Computed values

SnHg₂Rb₂I₄(101) surface (space group I4/mmm), 12.5 Å film; r²SCAN; ionisation energy: 4.61 eV
Hf3Nb3CoSb2 (space group P-62m); r2SCAN+rVV10; ΔEf: -0.35 eV atom⁻¹
W₄SiSe₇ (space group Cm), far pair; r²SCAN (remark: doubtful: the moment doesn't fit the electron count, so bands are partly filled on this k-mesh); total spin moment ms of the cell: 1.413 μB; largest single-site spin moment (m_max): 0.234 μB
scheelite-type scandium vanadate (space group I4₁/a), neutral Sc vacancy, 24-atom cell, from the pure elements; HSE06 (remark: doubtful: it includes the strain energy of another functional's geometry); formation energy E_f: 15.34 eV
Tl₉SmTe₆ (space group I4/m); PBEsol; a-axis lattice constant: 8.741 Å; lattice parameter c: 13.10 Å; vs experiment: a = 8.865, c = 13.064 Å (295 K, powder X-ray diffraction)
ZnHg₆Se₃Te₄ (space group Cm), neutral Se antisite on the Te site (site 2 of 4), 42-atom cell, from the pure elements; LDA (remark: doubtful: it includes the strain energy of another functional's geometry); formation energy E_f: -0.01 eV
ZnCdHg2Te4 (space group Cm); r²SCAN (remark: doubtful: it includes the strain energy of another functional's geometry); alloy formation enthalpy from the P3m1 parent compounds CdHgTe₂ and ZnHgTe₂: -0.885 meV/atom
Sc₃La₃As₂S (space group Cm); BEEF-vdW; electronic density of states near the Fermi level (within about 0.4 eV): 1.180 states/eV per atom
Pd₂PrSi₂ (space group I4/mmm); PBEsol+SOC (remark: not the ground state); electronic density of states near the Fermi level (within about 0.4 eV): 2.024 states/eV per atom; largest single-site spin moment (m_max): 1.794 μB; magnitude of the largest atomic orbital magnetic moment: 2.157 μB
TiZr₃O (space group Pm-3m), neutral O vacancy, 35-atom cell; r²SCAN; average outward displacement of the defect's nearest neighbors: -0.023 Å; maximum host-atom displacement: 0.023 Å
Sn3Ge6Si (space group Cm), Al substituting for Sn (site 1 of 3), 1 in 9; HSE06; electronic density of states near the Fermi level (within about 0.4 eV): 0.139 states/eV per atom
LaPd5Al2 (space group I4/mmm), (100) surface, 10.4 Å film; PBEsol; electronic density of states near the Fermi level (within about 0.2 eV): 0.430 states/eV per atom
In₇As₅Sb₂ (space group Immm); r²SCAN; electronic density of states near the Fermi level (within about 0.4 eV): 0.497 states/eV per atom
Ag₃Te₂(001) surface (space group P-42₁m), 10.2 Å film; HSE03 (remark: doubtful: it includes the strain energy of another functional's geometry); surface formation energy: 0.20 J/m²
RuZr₃O(110) surface (space group Cmcm), 12.6 Å film; r²SCAN; electronic density of states near the Fermi level (within about 0.2 eV): 0.713 states/eV per atom
BaRuIrAs2, (100) film, about 8 Å thick, with Cu for the outermost Ru; PBEsol; electronic density of states near the Fermi level (within about 0.2 eV): 0.403 states/eV per atom
Ga₃AlIr₂Zr₂ (space group Cm); r²SCAN; average volume per atom: 16.7 Å3/atom
IrRh (space group Pmmn), neutral Rh vacancy, 32-atom cell; r²SCAN; average outward displacement of the defect's nearest neighbors: -0.026 Å; maximum host-atom displacement: 0.045 Å
SnRuLa (space group C2/m), neutral La vacancy, 36-atom cell; r²SCAN; electronic density of states near the Fermi level (within about 0.4 eV): 0.588 states/eV per atom
Sn₂InAu₂Sb (space group R3m), neutral Sb vacancy, 24-atom cell, from the pure elements; HSE06 (remark: doubtful: it includes the strain energy of another functional's geometry); formation energy E_f: 0.29 eV
Cu₅Sc (space group F-43m); MS2; electronic density of states near the Fermi level (within about 0.4 eV): 0.532 states/eV per atom
Hf₂S₃Te, neutral Hf vacancy (4-fold site) in a sheet, 36-atom cell, from the pure elements; PBEsol (remark: doubtful: this method may have relaxed the cell to another structure than the given one); formation energy E_f: 5.79 eV
WRhPt (space group I4mm), (110) surface, 9.7 Å film; r²SCAN; electronic density of states near the Fermi level (within about 0.2 eV): 0.990 states/eV per atom
Al₉Fe₂Ba (space group P6/mmm); PBEsol; electronic density of states near the Fermi level (within about 0.4 eV): 0.597 states/eV per atom
PdNi4 (space group C2/m), (100) surface, 3.6 Å film; rMS-RPBEl; work function φ: 4.38 eV
GaPdCoTi (space group F-43m), Hg incorporated on the Ga sublattice, 1 in 8; PBEsol (remark: doubtful: the cells may be in different spin or electronic states, so their differences needn't come from the stated change); total spin moment ms of the cell: 0.097 μB
Fe2Zr3Si4 (space group C2/m); OFR2 (remark: doubtful: it includes the strain energy of another functional's geometry); ΔEf: -0.75 eV atom⁻¹
AgTeO3 (space group P21/m), Cd substituting for Ag (6-fold site), 1 in 8; HSE06; computed largest eigenvalue gap in the neighborhood of the Fermi level: 2.114 eV; computed occupied-unoccupied gap: 0.000 eV
Mo₄W₄Ta, (100)-oriented film, about 10 Å thick (on the ordered crystal's own axes), with Cr for the outermost Mo; HSE06 (remark: doubtful: the result may owe much to the strain of another method's geometry); electronic density of states near the Fermi level (within about 0.2 eV): 0.516 states/eV per atom; spin polarization near the Fermi level: 3.00 %; largest single-site spin moment (m_max): 3.514 μB
Cu₄U₃Ge₄ (space group C2/m), Pb incorporated on the Ge sublattice (6-fold site), 1 in 12; PBEsol+SOC; electronic density of states near the Fermi level (within about 0.4 eV): 1.505 states/eV per atom; total spin moment ms of the cell: 18.66 μB; largest single-site spin moment (m_max): 1.916 μB; magnitude of the largest atomic orbital magnetic moment: 2.374 μB
β-As2Te3 (space group R-3m), Si substituting for Te (3-fold site), 1 in 21; r²SCAN (remark: doubtful: it includes the strain energy of another functional's geometry); energy of substitution: 1.20 eV
zinc-blende ZnS (space group F-43m), Cr substituting for Zn, 1 in 16; r²SCAN; total spin moment ms of the cell: 4 μB; largest single-site spin moment (m_max): 3.483 μB